{"compound": "tetragonal GaAlAs2", "space_group": "P-4m2", "system": "(001) biaxial strain, ε = +1.6%", "method": "DFT-PBEsol", "cell length a [Å]": 4.079, "cell length c [Å]": 16.71, "calculated density [g/cm^3]": 4.417, "average distance from each atom to its closest neighbor [Å]": 2.469, "minimum first-shell coordination distance d_min of Ga [Å]": 2.467, "longest center-to-vertex distance in the Ga coordination polyhedron [Å]": 2.471}
{"compound": "tetragonal NiMnBa2O6", "space_group": "P4/mmm", "method": "SCAN", "computed band gap [eV]": 0.00}
{"compound": "monoclinic ScYLa2O6", "space_group": "Pm", "method": "HSE03", "computed minimum direct band gap [eV]": 4.715}
{"compound": "hexagonal Mo2K3Cl9", "space_group": "P63/mmc", "method": "MACE-MPA-0+D3(BJ) (machine-learned potential)", "lowest zone-center optical phonon frequency (negative if imaginary) [cm-1]": -31.39}
{"compound": "hexagonal LiC", "space_group": "P-6m2", "lab value": "LiC (Immm): volume = 11.99 Å³/atom (diffraction)", "method": "PET-OMat-S (machine-learned potential)", "cell volume per atom [Å3/atom]": 8.3}
{"compound": "Au4C3", "space_group": "R-3m", "system": "at 2.5 GPa", "method": "DFT-PBE", "cell volume per atom [Å3/atom]": 14.6}
{"compound": "hexagonal AlPNAs", "space_group": "P-6m2", "method": "vdW-DF-cx", "DOS near EF (about ±0.2 eV) [states/eV per atom]": 0.700, "average electron speed at the Fermi level [10⁵ m/s]": 3.092}
{"compound": "tetragonal In2NiCo", "space_group": "P4/mmm", "system": "(001) biaxial strain, ε = -0.8%", "method": "DFT-PBEsol", "remark": "without LO-TO splitting", "top zone-centre optical mode [cm-1]": 198}
{"compound": "cubic TiCaO3", "space_group": "Pm-3m", "lab value": "TiCaO3 (Pnma): volume = 11.17 Å³/atom (diffraction)", "method": "DFT-PBE", "cell volume per atom [Å3/atom]": 11.7}
{"compound": "Ni2GeSi", "space_group": "P21", "method": "MACE-MPA-0 (machine-learned potential)", "lowest zone-center optical phonon frequency (negative if imaginary) [cm-1]": 113.0}
{"compound": "monoclinic Zr2GeSiO8", "space_group": "C2/m", "method": "DFT-PBEsol", "cell volume per atom [Å3/atom]": 10.7}
{"compound": "Zr5C2N3", "space_group": "R-3m", "system": "-2.25% biaxial strain in the (0001) plane", "method": "DFT-PBE", "DOS near EF (about ±0.2 eV) [states/eV per atom]": 0.261, "strain energy per atom [meV per atom]": 20.80, "mean biaxial stress (tension positive) [GPa]": -11.91}
{"compound": "bcc Fe", "space_group": "Im-3m", "lab value": "ordered moment = 2.2 μB (for Fe, polarized neutron diffraction), plasma energy = 4.09 eV (by Drude fit to optical constants)", "method": "RPBE", "DOS near EF (about ±0.2 eV) [states/eV per atom]": 1.031, "average electron speed at the Fermi level [10⁵ m/s]": 3.598, "spin polarisation of the electronic states near the Fermi level [%]": 27.98, "largest single-site spin moment (m_max) [Bohr magnetons]": 2.366, "free-carrier plasma energy averaged over all directions [eV]": 6.377, "⟨ρλ⟩ (orientational average) [10⁻¹⁶ Ω m²]": 5.743}
{"compound": "monoclinic Sn3GeO8", "space_group": "P2", "system": "under uniaxial strain of -1% in the [010] direction", "method": "DFT-PBEsol", "cell length a [Å]": 4.673, "unit-cell parameter b [Å]": 5.596, "cell length c [Å]": 5.147, "calculated density [g/cm^3]": 6.870, "average distance from each atom to its closest neighbor [Å]": 1.962, "minimum first-shell coordination distance d_min of O [Å]": 1.883}
{"compound": "orthorhombic Sn4Cu", "space_group": "Ccce", "system": "(010) biaxial strain, ε = +1.5%", "method": "PET-MAD-S 1.6 (machine-learned potential)", "remark": "doubtful", "cell volume per atom [Å3/atom]": 25.4}
{"compound": "orthorhombic Co3Rh3W2", "space_group": "Amm2", "method": "DFT-PBEsol", "net magnetic moment μ [μB per atom]": 0.19}